First-principles data

## Ir1 Na1 Si3 in I4mm
LDA results
density of states within about 0.2 eV of the Fermi level: 0.362 states/eV per atom

## C2 Si1 Sn1 in P63mc
GGA-PBEsol results
formation energy: 0.39 eV/atom

## Al3 C3 In1 in P-6m2, -1% strain applied along the [0001] axis
r²SCAN results
density of states within about 0.2 eV of the Fermi level: 0.192 states/eV per atom

## H4 K2 Pt1 in I4/mmm
GGA-PBEsol results
lowest optical phonon at the zone centre (negative if imaginary): 94.67 cm⁻¹
mean electronic relative permittivity: 2.960
long-wavelength refractive index (mean over directions): 1.720
birefringence (extraordinary less ordinary index): -0.061

## Cl6 Cs2 Pb1 V1 in Fm-3m
GGA-PBEsol results
remark: without LO-TO splitting
highest zone-center phonon: 284 cm-1

## H3 K1 Mn1 in Pm-3m
GGA-PBEsol results
Poisson's ratio (Hill average): 0.191
longitudinal speed of sound in a polycrystal: 5.906 km/s
transverse speed of sound in a polycrystal: 3.649 km/s
elastic Debye temperature: 538.9 K

## Cu2 N1 P1 Pb1 in P4/mmm
GGA-PBE results
density of states within about 0.2 eV of the Fermi level: 0.656 states/eV per atom

## Mn1 S5 Zn4 in P3m1
LDA results
magnetic moment: 0.50 μB/atom

## Ga2 S1 Te2, two-dimensional crystal, constrained to the In2Te2S lattice
r²SCAN results
calculated band gap: 0.00 eV

## Ag11 Cu1 Sn4 in Fmm2
r²SCAN results
formation energy: 0.04 eV/atom

## ilmenite TiFeO3 in R-3, +2.25% shear strain between [1-100] and [0001]
GGA-PBEsol results
mean distance to the nearest neighbour: 1.918 Å
shortest distance from Fe to its first shell of neighbours: 2.014 Å
longest distance from Fe to its first shell of neighbours: 2.165 Å

## NaCoZr2F11 in C2/m
PBE+U results
lattice constant a: 9.212 Å
lattice constant b: 6.792 Å
lattice constant c: 7.864 Å
β of the conventional cell: 116.0 °
expt.: a = 9.037, b = 6.7, c = 7.725 Å (diffraction, on the paper's own axes)

## RuCo in Pm-3m
vdW-DF results
density of states within about 0.2 eV of the Fermi level: 1.719 states/eV per atom
mean Fermi velocity: 3.164 10⁵ m/s
spin polarisation near the Fermi level: -51.07 %
largest spin moment on one atom: 1.276 μB

## F1 N2 Rb1 W1 in P4/mmm
PET-MAD-S 1.6 (machine-learned potential) results
remark: without LO-TO splitting
highest zone-center phonon: 497 cm-1

## Ge2 Mg1 O4 Sn1 in P4mm, at p = 6 GPa
LDA results
calculated smallest direct gap: 1.705 eV

## Ge1 N4 Si2 in P21/m
GGA-PBEsol results
lowest optical phonon at the zone centre (negative if imaginary): 134.8 cm⁻¹

## In1 O7 Sc1 Si2 in C2
GGA-PBEsol results
hole mass (harmonic mean over directions): 2.232 m_e

## O9 Tl2 V4 in C2/m
PBE+U results
lattice constant a: 19.47 Å
lattice constant b: 3.890 Å
lattice constant c: 11.90 Å
β of the conventional cell: 108.5 °

## Sb2 Te3, two-dimensional crystal, uniaxial strain ε_yy = +1%, y in-plane and ⊥ shortest lattice vector
LDA results
energy relative to the unstrained cell: 0.128 meV/atom
uniaxial stress, positive in tension: 0.120 N/m

## ZrVC2 in P4/mmm
GGA-PBEsol results
lattice constant a: 3.144 Å
lattice constant c: 4.375 Å
density: 6.382 g/cm³
mean distance to the nearest neighbour: 2.188 Å
shortest distance from V to its first shell of neighbours: 2.188 Å
longest distance from V to its first shell of neighbours: 2.223 Å

## 2H-MoTe2
LDA results
volume: 24.8 Å³/atom
expt.: volume = 24.96 Å³/atom (diffraction)

## Sr2LaRuO6 in R-3
vdW-DF results
remark: doubtful: it includes the strain energy of another functional's geometry
formation energy: -2.66 eV/atom

## Ge1 O7 Sc2 Si1 in Cm
HSE03 results
calculated smallest direct gap: 6.296 eV

## FePt2Ni9 in P4/mmm
PET-OMat-S (machine-learned potential) results
formation energy: -0.07 eV/atom

## gamma-Sn3N4
r²SCAN results
calculated band gap: 0.92 eV
expt.: band gap = 1.6 eV (powder, soft X-ray absorption and emission spectroscopy)

## C7 Si1 in P-43m
LAK results
formation energy: 0.43 eV/atom

## N2 Nb1 Ta1 in Imm2
GGA-PBE results
bulk modulus: 325 GPa

## Bi2 Ge2 Se1 Te4 in Cm, (001) biaxial strain, ε_∥ = +3%, ε_⊥ = 0
GGA-PBEsol results
remark: doubtful: the gap is so narrow that the bands may be inverted
hole mass (harmonic mean over directions): 0.168 m_e

## zinc blende AlP
r²SCAN results
volume: 20.5 Å³/atom

## Ba2 Mn1 Sb4 Ti1 in I-4m2, +1.5% shear, axes [110] and [001]
GGA-PBEsol results
remark: doubtful
magnetic moment: 0.38 μB/atom

## TaMoC2 in P4/mmm
GGA-PBEsol results
density of states within about 0.2 eV of the Fermi level: 0.449 states/eV per atom
mean Fermi velocity: 7.024 10⁵ m/s
shear modulus (Hill average): 212.9 GPa
Young's modulus (Hill average): 531.0 GPa
elastic constant C11: 627.2 GPa
elastic constant C12: 306.1 GPa

## Co1 Ge1 Ni1 Si1 in P21, biaxially strained by -0.5% in the (010) plane
r²SCAN+rVV10 results
density of states within about 0.2 eV of the Fermi level: 0.443 states/eV per atom